Computed values

Calculations on Cu2Te2O5Cl2 (P-4) with DFT-r2SCAN yield an electron mass (in the ab plane) of 38 m_e and an electron mass (along c) of 16 m_e.
With DFT-r2SCAN, we obtain for PrNi5 (P6/mmm) a net moment without 4f moments of 1.85 μB per formula unit, a magnetisation without 4f moments of 0.26 T and a spin polarisation at Fermi level percent without 4f moments of -52.
Calculations on TiV5C6 (C2/m) with DFT-r2SCAN (remark: metallic, and in good metals electrons carry most of the heat) yield an electronic thermal conductivity by Wiedemann Franz at 300 K of 16 W/(m K), a bulk over shear modulus of 1.41, a longitudinal sound speed of 10.3 km/s, a transverse sound speed of 6.22 km/s, a mean sound speed of 6.87 km/s, a Debye temperature of 981 K and a minimum lattice thermal conductivity of 2.9 W/(m K).
With DFT-HSE06, we obtain for sodium iron trifluoride (NaFeF3) (No. 63) a sizes of the largest moments within atomic spheres (Fe) of 3.48 μB. Experimentally, NaFeF3 (Pnma) has an ordered moment of 4.242 μB (for Fe, powder neutron diffraction).
Calculations on In2P2S6 (No. 7) with r2SCAN+rVV10 yield an energy of formation of -0.41 eV per atom.
With r2SCAN+U, we obtain for BaCo3O6 (barium cobalt oxide) (No. 12) a field gradient Vzz (Ba) of -27.1 ×10²¹ V/m², a field gradient's asymmetry (Ba) of 0.10, a quadrupole coupling size (Ba) of 155 MHz and a highest NQR line (Ba) of 77.6 MHz.
With DFT-r2SCAN, we obtain for Cr5Te6Se2 (No. 12) an elastic constant (C11) of 51.9 GPa, an elastic constant (C12) of 29.0 GPa, an elastic constant (C13) of 30.7 GPa, an elastic constant (C22) of 86.1 GPa, an elastic constant (C23) of 27.5 GPa and an elastic constant (C33) of 84.6 GPa.
Calculations on Cu3GaS4 (copper gallium sulfide) (No. 121) with DFT-r2SCAN yield a mean Bader basin volume (Cu) of 13.0 Å³, a mean Bader basin volume (Ga) of 12.4 Å³ and a mean Bader basin volume (S) of 23.0 Å³.
Calculations on Tl2NdSmS4 (thallium neodymium samarium sulfide) (No. 10) with r2SCAN+rVV10 yield a nearest neighbours (Sm–S) of 2.81 Å, a nearest neighbours (Nd–S) of 2.84 Å and a nearest neighbours (Tl–S) of 3.21 Å.
With DFT-r2SCAN, we obtain for the Fe-Co-Ni compound FeCo7Ni4 (No. 2) a magnetisation of 1.69 T and a spin polarisation at Fermi level of -62 %.
Calculations on the Cr-Pt-Ag compound CrPt6Ag (No. 123) with DFT-r2SCAN yield a mean Bader charge (Cr) of 1.24 e, a mean Bader charge (Pt) of -0.26 e and a mean Bader charge (Ag) of 0.31 e.
With DFT-r2SCAN, we obtain for the Ca-Rh-Cu-Sn compound Ca2RhCuSn4 (No. 38) a mean Bader charge (Ca) of 1.37 e, a mean Bader charge (Rh) of -1.12 e, a mean Bader charge (Cu) of -0.51 e and a mean Bader charge (Sn) of -0.28 e.